When Cs6CoZnCl10 [#121] (under 1.5 GPa) is calculated with DFT-PBEsol, the net magnetic moment μ is 0.17 Bohr magnetons per atom.
We ran DFT-PBEsol on Ba2SrIrO6 [Fm-3m] (-3% uniaxial strain along [001], other dimensions held) (remark: not the ground state) and found that its computed band-gap energy is 0.00 eV.
We ran DFT (r2SCAN) on Li2NbVF6 [#146] (under +1.12% shear between [0001] and [11-20]) (remark: doubtful) and found that its computed band-gap energy is 0.45 eV.
When Hf3Mo3C2N4 [#156] is calculated with DFT (LDA), the atomic volume is 10.8 Å³/atom.
We ran PET-OMat-S (machine-learned potential) on TiAs (titanium monoarsenide) [#225] (-1.5% equibiaxial strain in (001)) and found that its lowest zone-center optical phonon frequency (negative if imaginary) is 246.7 cm⁻¹.
We ran MACE-MPA-0 (machine-learned potential) on Sr2PbSnO6 [#225] and found that its polycrystalline P-wave velocity is 5.212 km/s, its polycrystalline shear wave velocity is 2.421 km/s and its θD from the mean sound velocity is 330.3 K.
When HfSnO4 [#65] is calculated with DFT (r2SCAN), the volumetric mass density is 8.128 g/cm3, the average nearest-neighbour interatomic distance is 2.071 Å, the unit-cell edge length a is 6.769 Å, the lattice constant b is 6.819 Å, the unit-cell edge length c is 3.198 Å and the closest interatomic contact involving tin is 2.066 Å.
We ran DFT-PBEsol on ScInAlN3 [#156] (under biaxial strain of +2% in the (0001) plane, other dimensions fixed) and found that its average nearest-neighbour interatomic distance is 2.201 Å, its shortest Sc–X distance (X in the first shell) is 2.233 Å and its largest Sc–ligand distance in the first coordination shell is 2.244 Å.
We ran PET-OMAD-S (machine-learned potential) on w-boron nitride [#186] (under +3.38% shear between [1-100] and [11-20]) (remark: without LO-TO splitting) and found that its highest optical phonon frequency at Γ is 1130 cm⁻¹. When unstrained BN (hexagonal, AA' stacking, P63/mmc) is measured, the highest zone-centre phonon is 1366 cm⁻¹ (Raman spectroscopy).
We ran DFT (r2SCAN) on BaCdSb2 [#139] (-1.5% equibiaxial strain in (001)) and found that its atomic volume is 31.9 Å³/atom.
We ran vdW-DF-cx on WMoP2Br2 [#187] (under 0.5 GPa) and found that its atomic volume is 18.2 Å³/atom.
When SrCaAsI [#25] (+1% equibiaxial strain in (001)) is calculated with PET-OMat-S+D3(BJ) (machine-learned potential), the strain energy is 0.422 meV/atom and the average in-plane normal stress (+ tensile, − compressive) is 0.152 GPa.
When InGaN2 [#59] is calculated with PET-OMat-S (machine-learned potential), the E_f is -0.02 eV per atom.
When MgInP2C2 [#25] (at the lattice parameters of MgInB2C2) is calculated with DFT-PBE, the density of electronic states g(E) within roughly 0.2 eV on either side of the Fermi level is 0.421 states/eV per atom.
We ran PET-OMat-S (machine-learned potential) on PtSi [P4/nmm] and found that its E_f is -0.59 eV per atom. When PtSi (Pnma) is measured, the formation enthalpy is -120 kJ/mol (298.15 K).
We ran PET-OMat-S (machine-learned potential) on GeSnPCl [#160] (remark: doubtful: it relaxed to a cell whose proportions differ from the given one's by over 8%) and found that its lowest zone-center optical phonon frequency (negative if imaginary) is 48.27 cm⁻¹.